Computed values

At the PBE0@PBE level, a two-dimensional crystal of aluminium monoselenide (AlSe) shows a theoretical minimum vertical band gap of 4.075 eV.
According to GGA-PBE, CdNiPt₂ in #12 (-0.5% isotropic strain within the (010) plane) has a cell volume per atom of 15.3 Å^3/atom.
At the GGA-PBEsol level, Cr₃GaO in #221 (at a pressure of 10 GPa) shows a density of states within about 0.2 eV of the Fermi energy of 0.907 states/eV per atom.
At the GGA-PBEsol level, Al₂GaN₃ in #156 shows an elastic stiffness coefficient c33 of 424.3 GPa, an elastic stiffness coefficient c44 of 98.01 GPa, a Voigt-Reuss-Hill Poisson ratio ν_VRH of 0.258, a Vickers hardness (empirical model) of 17.27 GPa, a longitudinal wave velocity of the polycrystalline aggregate of 9.072 km/s and an isotropic aggregate V_S of 5.184 km/s.
At the GGA-PBEsol level, VFe in Pm-3m shows a cell volume per atom of 11.4 Å^3/atom. As measured, it has a volume of 12.32 Å³/atom (diffraction).
At the Stillinger-Weber (force field) level, Hg2SeS in P-4m2 (-2.4% biaxial strain in the (100) plane) (remark: without LO-TO splitting) shows a highest optical phonon frequency at Γ of 345 cm^-1.
According to r²SCAN, InB5N6 in Cm has a theoretical minimum vertical band gap of 1.012 eV.
At the GGA-PBE level, GeHfO₈Si₂ in #119 shows a directional harmonic mean hole mass ⟨1/m_h*⟩⁻¹ of 2.113 m_e.
According to GGA-PBE, cubic trilithium bismuthide has a shear modulus (VRH average) of 21.22 GPa, a VRH Young's modulus of 50.90 GPa, an elastic stiffness coefficient c11 of 38.76 GPa, an elastic stiffness coefficient c12 of 22.96 GPa and an elastic stiffness coefficient c44 of 40.06 GPa.
According to GGA-PBE, Mn₂NiO₆Sn in #146 (-1.5% isotropic strain within the (0001) plane) has a relative change in the (0001) interplanar spacing of 1.650 %.
At the PBE+D3(BJ) level, S₃SeSnTi in #156 shows a cell volume per atom of 21.2 Å^3/atom.
At the GGA-PBE level, BaCoNiO₅Sr in #47 (at a pressure of 2 GPa) shows a longest Ba bond length in the first coordination shell of 2.781 Å and a volume change of -1.639 %.
At the GGA-PBEsol level, CdMo₂O₈Zn in #3 (+0.8% isotropic strain within the (100) plane) shows a theoretical bandgap of 2.24 eV.
At the HSE level, Sc5InN6 in P2/m (+2.4% biaxial strain in the (001) plane, other dimensions held) shows a theoretical bandgap of 1.52 eV.
According to r²SCAN, As₃Ga₆P₂Sb in #8 (sheared by +6.75% between the [100] and [010] axes) has a nearest-neighbor distance averaged over all atoms of 2.413 Å, a distance from phosphorus to the closest atom in its first coordination shell of 2.356 Å and a longest P bond length in the first coordination shell of 2.460 Å.
At the PET-OMat-S+D3(BJ) (machine-learned potential) level, CdI2-type hafnium(IV) sulfide (uniaxial [11-20] strain of +1%) shows a cell volume per atom of 21.6 Å^3/atom.
At the GGA-PBEsol level, HfPtSi in Pnma (+3.6% biaxial strain in the (001) plane, other dimensions held) shows a nearest-neighbor distance averaged over all atoms of 2.586 Å, a distance from hafnium to the closest atom in its first coordination shell of 2.769 Å and a longest Hf bond length in the first coordination shell of 3.541 Å.
According to GGA-PBE, TiCoRu3Si10 in R3m has an E_form of -0.32 eV atom⁻¹.
According to GGA-PBEsol, Ge₂Pb₅Si₅ in #156 (remark: doubtful: it includes the strain energy of another functional's geometry) has an E_form of 0.24 eV atom⁻¹.
At the GGA-PBE level, β-AsLiO₅V shows a longest Li bond length in the first coordination shell of 2.261 Å.
At the PW91 level, tetragonal BaTiO3 in P4mm (+0.8% biaxial strain in the (100) plane) shows a theoretical minimum vertical band gap of 2.254 eV. As measured, unstrained BaTiO3 (tetragonal, P4mm) has a smallest direct gap of 3.13 eV (single crystal, 298 K, from k^2 extrapolation, optical absorption edge).
At the PET-MAD-S 1.6 (machine-learned potential) level, C₅MoTi₄ in #166 (uniaxial [0001] strain of +1%) shows a cell volume per atom of 10.3 Å^3/atom.
At the GGA-PBEsol level, As₄Si₃ in #159 (-2.4% isotropic strain within the (0001) plane) shows a cell volume per atom of 21.9 Å^3/atom.
At the GGA-PBEsol level, FeRu in #166 (remark: not the ground state; doubtful) shows a maximum spin magnetic moment on a single atom of 1.955 μB and a relative energy vs. the P4/nmm polymorph of 68.08 meV atom⁻¹.
According to EAM (force field), gold (Au) (+4.5% isotropic strain within the (001) plane) has a cell volume per atom of 16.8 Å^3/atom. In the lab, unstrained Au (Fm-3m) shows a volume of 16.88 Å³/atom (293 K, diffraction).
At the LDA level, orthorhombic nickel monogermanide in #62 shows a density of states within about 0.2 eV of the Fermi energy of 0.308 states/eV per atom.
At the GGA-PBEsol level, CuIn₂ in #139 shows a cell volume per atom of 19.6 Å^3/atom.
At the MACE-MPA-0 (machine-learned potential) level, MgO₂Zn in #8 (Cm-ordered, unlike-pair fraction 56%) shows a cell volume per atom of 12.3 Å^3/atom.
At the GGA-PBE level, β-disilver telluride in #14 (+1.5% isotropic strain within the (001) plane) shows a longest Ag bond length in the first coordination shell of 3.234 Å and a relative change in the (001) interplanar spacing of -1.588 %.
At the MACE-MPA-0+D3(BJ) (machine-learned potential) level, Mo2SSe2Te in P3m1 (-2.25% uniaxial strain along [0001]) shows an energy difference ΔE with respect to the unstrained lattice of 1.901 meV atom⁻¹ and a uniaxial stress (+ tensile, − compressive) of -1.394 GPa.
According to MACE-MPA-0 (machine-learned potential), AuMn2FeO4 in Pmmm has a bulk modulus B of 141 GPa.
At the SevenNet-l3i5 (machine-learned potential) level, C₂Ge₂Si₃Sn in #8 (uniaxial [001] strain of -1%) (remark: doubtful: it relaxed to a cell whose proportions differ from the given one's by over 8%) shows an energy difference ΔE with respect to the unstrained lattice of 0.662 meV atom⁻¹ and a uniaxial stress (+ tensile, − compressive) of -1.254 GPa.